formula; space group; system; functional; remark; result; measured
TaWMo; Fmm2; (110) surface, 3.9 Å film; DFT-PBE; -; density of states within about 0.2 eV of the Fermi level 1.202 states/eV per atom; -
ordered Al0.75In0.25P0.5Sb0.5; Cm; -; DFT-PBEsol; -; electron effective mass 0.25 m_e; -
ordered Hf0.5Zr0.5SnS4; Pm; -; SevenNet-0+D3(BJ) (machine-learned potential); without LO-TO splitting; highest zone-center phonon 323 cm-1; -
C49 HfSi2; Cmcm; (001) surface, 9.1 Å film; MACE-MPA-0 (machine-learned potential); -; surface energy 1.84 J/m2; -
InAlAsSb; R3m; Se substituting for As, 14.3% Se; LAK; -; density of states within about 0.4 eV of the Fermi level 0.384 states/eV per atom; -
Ti6Ir7Al16; Fm-3m; -; DFT-PBE; -; formation energy -0.76 eV/atom; -
α-quartz-type BeF2; -; -; MS2; -; "calculated widest gap near the Fermi level 9.037 eV; calculated gap between filled and empty levels 9.037 eV"; -
W2Se3Te; P3m1; neutral Te-on-W antisite (next to 3 Se and 3 Te), 24-atom cell, from the pure elements; rev-vdW-DF2; -; formation energy 3.81 eV; -
CuPt-ordered InP0.5As0.5; R3m; (11-20) surface plane, 8.4 Å thick film; DFT-PBEsol; -; calculated band gap 1.06 eV; -
ferroelectric TaLiO3; R3c; neutral Ta-on-Li antisite, 40 atoms per supercell; DFT-PBEsol; -; net spin moment of the cell 2 μB; -
rhombohedral graphite (C); R-3m; sheet, 4 layers; DFT-r2SCAN; doubtful; work function 4.36 eV; C (monolayer graphene, P63/mmc): work function = 4.62 eV (monolayer, photoemission low kinetic energy cutoff)
ordered HfSn0.5Si0.25Ge0.25O4; P-4m2; -; MACE-MPA-0+D3(BJ) (machine-learned potential); -; highest zone-centre vibration of the computed cell 955.4 cm⁻¹; -
Fe2CoPt; Immm; (010) surface, 8.5 Å film; DFT (LDA); -; "density of states within about 0.2 eV of the Fermi level 1.129 states/eV per atom; spin polarisation near the Fermi level -65.04 %; largest spin moment on one atom 2.858 μB"; -
GaInNAs; R3m; (11-20) surface plane, 3.7 Å thick film; DFT-PBE; -; electron affinity 3.96 eV; -
Si6GeCSn4; C2; -; vdW-DF-cx; doubtful: it includes the strain energy of another functional's geometry; energy of mixing from Si3GeSn2 and Si3CSn2 in the Imm2 structure -28.45 meV/atom; -
PtAs; P63/mmc; (11-20) surface, 5.8 Å film; r2SCAN+rVV10; -; work function 5.22 eV; -
AlMg3Si8; R-3m; -; WC; doubtful; density of states within about 0.4 eV of the Fermi level 0.236 states/eV per atom; -
NbNaCl6; P21/c; two-dimensional structure, 2 ML; HSE06@PBE; -; calculated smallest direct gap 3.908 eV; -
Ga2NP; R3m; -; SevenNet-0 (machine-learned potential); -; formation energy -0.15 eV/atom; -
SbBr3; C2/m; sheet, 1 layer; PBE+D3(BJ); -; electron affinity 4.19 eV; -
NiPdGeSi; Pmn21; -; PET-OMat-S (machine-learned potential); -; volume 14.4 Å³/atom; -
Sb2SeTe2; Pm; two-dimensional structure, 1 ML; HSE06@PBE; -; calculated smallest direct gap 1.229 eV; bulk Sb2SeTe2 (alloy, R-3m): band gap = 0.42 eV (98 K, FTIR)
HfTi3S8; P-3m1; -; PBE+D3(BJ); -; formation energy -1.47 eV/atom; -
Mg2SnSiN4; C2; Ga substituting for Si, 1 in 4; DFT-PBEsol; -; "lattice constant a 10.12 Å; lattice constant b 4.723 Å; lattice constant c 9.398 Å; mean distance from the doped site to its 4 nearest neighbours 1.939 Å; change in volume per atom 1.845 %"; -
ZrSeTe; P3m1; -; PBE+D3(BJ); -; "lattice constant a 3.791 Å; lattice constant c 6.326 Å; density 6.280 g/cm³; mean distance to the nearest neighbour 2.745 Å; mean spacing of the layers 6.326 Å"; -
TaB2; -; film, in (11-20) orientation,, approx. thickness 9 Å, Mn instead of the outermost Ta; DFT-PBEsol; -; calculated band gap 0.00 eV; -
ordered Sn0.5Ge0.5Sb; R3m; substitutional Se impurity at the Sb site (next to 1 Ge and 3 Sn), 12.5% Se doping; DFT-PBEsol; -; "lattice constant a 4.842 Å; lattice constant c 18.24 Å; mean distance from the doped site to its 4 nearest neighbours 2.771 Å; change in volume per atom -1.448 %"; -
ordered Hf0.5Ti0.5S2; Cmmm; (010) surface plane, 8.4 Å thick film; DFT-HSE06; -; electron affinity 5.48 eV; -
Na2Cd3SeS3; R3m; -; PET-OMAD-S (machine-learned potential); -; "shear modulus (Hill average) 13.99 GPa; Young's modulus (Hill average) 37.50 GPa; highest zone-centre vibration of the computed cell 327.4 cm⁻¹; energy of mixing from Na2Cd3S4 and Na2Cd3Se4 in the P-43m structure 0.238 meV/atom"; -
ordered WS0.5Se1.5; C2/m; two-dimensional structure, 2 ML; DFT (LDA); -; electron affinity 4.15 eV; -
Rh6LuLaB4; P6/mmm; neutral B-site vacancy (site 2 of 2), 36-atom supercell, referenced to the pure elements; MACE-MPA-0 (machine-learned potential); -; formation energy 0.87 eV; -
ordered CdS0.5Se0.5; R-3m; (11-20) surface plane, 6.0 Å thick film; DFT-PBE; -; work function 5.03 eV; -